Calculated properties

HSE06 gives molybdenum mononitride (P6₃/mmc) (uniaxial [0001] strain of +1.5%) a calculated VBM–CBM gap of 0.0 eV. In the lab, unstrained MoN (P63mc) shows a band gap of 0 eV (a metal, no gap).

LDA predicts that AuGaS₂ (R-3m) (in the unit cell of AuAlS₂) has a calculated VBM–CBM gap of 0.3 eV.